Formula & Space group & Case & measured & Functional & Remark & Result \\
\hline
violarite (FeNi2S4) & - & - & volume = 15.14 Å³/atom (diffraction) & DFT-PBEsol & - & volume 14.2 Å³/atom \\
Tl2TeCl4Br2 & I4/mmm & - & - & DFT-HSE06 & - & volume 32.0 Å³/atom \\
Ba3SiO & Pm-3m & - & - & DFT (LDA) & - & volume 29.2 Å³/atom \\
ordered CdSe0.5Te0.5 & P-4m2 & +2% axial strain in the [100] direction & - & DFT-r2SCAN & - & hole mass (harmonic mean over directions) 0.219 m_e; energy relative to the unstrained cell 1.456 meV/atom; uniaxial stress, positive in tension 0.818 GPa \\
Sc4Po3Te & Pm-3m & - & - & DFT-HSE06 & - & volume 26.9 Å³/atom \\
HfCo4Ge3 & I4/mmm & - & - & DFT-HSE06 & doubtful: it relaxed to a cell whose proportions differ from the given one's by over 8% & density of states within about 0.2 eV of the Fermi level 0.208 states/eV per atom; spin polarisation near the Fermi level 56.61 %; largest spin moment on one atom 1.252 μB \\
PbCd4Se2Te3 & I-4m2 & - & - & DFT-r2SCAN & - & hole mass (harmonic mean over directions) 1.011 m_e \\
indium(III) arsenide (InAs) & P-6m2 & - & InAs (cubic, F-43m): band gap = 0.35 eV (293 K) & HISS+SOC & - & calculated band gap 0.00 eV \\
FeRhNi4 & Amm2 & +2% equibiaxial strain in (001), other strain components zero & - & BEEF-vdW & - & calculated band gap 0.00 eV \\
CdAs2S4 & R-3m & - & - & rSCAN & - & calculated smallest direct gap 1.302 eV \\
Co5PdGe3 & Amm2 & - & - & DFT-PBEsol & - & calculated band gap 0.00 eV \\
Ni2AuAgSn4 & P2/m & - & - & DFT-PBEsol & - & formation energy -0.22 eV/atom \\
PbSnO2Br2 & P4mm & - & - & rev-vdW-DF2 & - & formation energy -1.16 eV/atom \\
Ag3Cu3Sn2 & R3m & at 3 GPa & - & DFT-PBEsol & - & density of states within about 0.2 eV of the Fermi level 0.216 states/eV per atom \\
MgLa2Cu3Al4 & P-4m2 & -3.6% biaxial strain in the (100) plane & - & DFT-HSE06 & - & density of states within about 0.2 eV of the Fermi level 0.455 states/eV per atom \\
Si4H8N2S2 & C2/c & - & - & r2SCAN+rVV10 & - & hole mass (harmonic mean over directions) 4.179 m_e \\
Sr3Cu2Zn2As4 & P-3m1 & +1.2% biaxial strain in the (0001) plane & - & DFT-HSE06 & doubtful & calculated smallest direct gap 0.460 eV \\
HfPdMn & I4mm & - & - & BEEF-vdW & not the ground state & net magnetic moment 1.10 μB/atom \\
ZrPdSb & Pnma & - & volume = 19.17 Å³/atom (diffraction) & MS-PBEl & - & volume 19.5 Å³/atom \\
Ga2AlAs3 & Cm & - & - & PET-OMat-S+D3(BJ) (machine-learned potential) & - & shear modulus (Hill average) 39.95 GPa; Young's modulus (Hill average) 100.4 GPa; Poisson's ratio (Hill average) 0.257; Vickers hardness (empirical estimate) 6.033 GPa; longitudinal speed of sound in a polycrystal 5.079 km/s; transverse speed of sound in a polycrystal 2.906 km/s \\
Fe13Ni & Amm2 & -0.75% biaxial strain in the (100) plane & - & DFT-PBEsol & doubtful & lattice constant a 3.890 Å; lattice constant b 2.402 Å; lattice constant c 29.53 Å; density 9.443 g/cm³; mean distance to the nearest neighbour 2.388 Å; shortest distance from Fe to its first shell of neighbours 2.376 Å \\
H8TiN2F6 & P-3m1 & under 2 GPa pressure & H8TiN2F6 (P-3m1) at ambient pressure: volume = 8.39 Å³/atom (diffraction) & vdW-DF2 & - & volume 8.3 Å³/atom \\
Fe5RhNi2 & I4/mmm & - & - & MACE-MPA-0 (machine-learned potential) & - & bulk modulus 158 GPa \\
Li2CaPbCl6 & R3 & +3% axial strain in the [0001] direction & - & DFT-r2SCAN & doubtful & hole mass (harmonic mean over directions) 2.620 m_e \\
Ca2Li4Zn3Ga & P-4m2 & - & - & MACE-MPA-0 (machine-learned potential) & - & shear modulus (Hill average) 10.35 GPa; Young's modulus (Hill average) 27.64 GPa; elastic constant C11 35.51 GPa; elastic constant C12 20.53 GPa; elastic constant C13 26.00 GPa; elastic constant C33 38.46 GPa \\
Mn4FePtNi4 & P4mm & under biaxial strain of +1.6% in the (001) plane & - & OFR2 & - & density of states within about 0.2 eV of the Fermi level 0.749 states/eV per atom; spin polarisation near the Fermi level -28.16 %; largest spin moment on one atom 3.585 μB \\
Sc3RuCoAl3Ga & Pm & Pm-ordered, unlike-pair fraction 33% & - & DFT-r2SCAN & - & formation energy -0.56 eV/atom \\
Mo2Zr2S5Te3 & P3m1 & - & - & rVV10 & - & elastic constant C33 53.89 GPa; elastic constant C44 7.66 GPa; Poisson's ratio (Hill average) 0.343 \\
InAlN2 & C2/m & - & - & PET-OMAD-S (machine-learned potential) & - & volume 10.5 Å³/atom \\
Pt3AuPd2Cu6 & I4mm & +1.5% biaxial strain in the (100) plane & - & DFT-r2SCAN & - & lattice constant c 21.04 Å; density 13.86 g/cm³; mean distance to the nearest neighbour 2.611 Å; shortest distance from Cu to its first shell of neighbours 2.600 Å; longest distance from Cu to its first shell of neighbours 2.800 Å; strain normal to the (100) plane -1.854 % \\
Ag8Cu & P-3m1 & - & - & DFT-r2SCAN & - & lattice constant a 2.889 Å; lattice constant c 20.81 Å; density 10.22 g/cm³; mean distance to the nearest neighbour 2.820 Å \\
C34H28N4 & C2/m & at 3 GPa & C34H28N4 (C2/m) at ambient pressure: volume = 10.25 Å³/atom (296 K, diffraction) & r2SCAN+D3(BJ) & - & volume 8.3 Å³/atom \\